| Compound | Space group | System | Method | Result | lab value |
|---|---|---|---|---|---|
| Hf3NiAs7 | Pnma | - | r2SCAN meta-GGA | mass per unit volume 9.41 g/cm³; decomposition energy ΔEd (compound minus competing phases) 41 meV/atom; cohesive energy 4.69 eV/atom; electronic density of states at the Fermi level N(EF) 0.26 per eV per atom | - |
| Ti3TaO2 | Cmcm | - | r2SCAN meta-GGA | mass per unit volume 7.95 g/cm³; decomposition energy ΔEd (compound minus competing phases) 151 meV/atom; cohesive energy 6.39 eV/atom; electronic density of states at the Fermi level N(EF) 0.64 per eV per atom | - |
| In3BO6 | Pnma | - | r2SCAN meta-GGA | E_f -1.99 eV/atom | - |
| RhAuZn | Pmma | - | r2SCAN meta-GGA | magnetic moment per atom 0.00 μB/atom | - |
| TlTe2 | I4/mcm | - | r2SCAN meta-GGA | volume per atom 35.2 A^3/atom | - |
| Ti4V20W11Ag5 | P4/mmm | - | GGA-PBEsol | mass per unit volume 10.84 g/cm³; decomposition energy ΔEd (compound minus competing phases) 28 meV/atom; electronic density of states at the Fermi level N(EF) 1.10 per eV per atom | - |
| Y2Zr3N4 | R-3m | - | r2SCAN meta-GGA | mass per unit volume 6.39 g/cm³; decomposition energy ΔEd (compound minus competing phases) 93 meV/atom; cohesive energy 6.62 eV/atom; electronic density of states at the Fermi level N(EF) 0.30 per eV per atom | - |
| CaSnTe2(10-17) surface | R-3m | - | r2SCAN+rVV10 | surface energy per unit area 0.42 J/m2 | - |
| Mg5Ta4O15 | P1 | - | r2SCAN meta-GGA | mass per unit volume 6.86 g/cm³; decomposition energy ΔEd (compound minus competing phases) 41 meV/atom; cohesive energy 6.53 eV/atom | - |
| InBO3 | R3 | neutral O vacancy | r2SCAN meta-GGA | change in total supercell magnetisation on introducing a vacancy 0.00 Bohr magnetons | - |
| RuSbAs | P212121 | - | r2SCAN meta-GGA | E_f -0.34 eV/atom | - |
| MgZn4O5 | I-4 | - | HSE06 hybrid DFT | computed minimum direct band gap 2.95 eV | Zn0.8Mg0.2O (alloy, Fm-3m): smallest direct gap 4.73 eV (film, abstract says band gap) |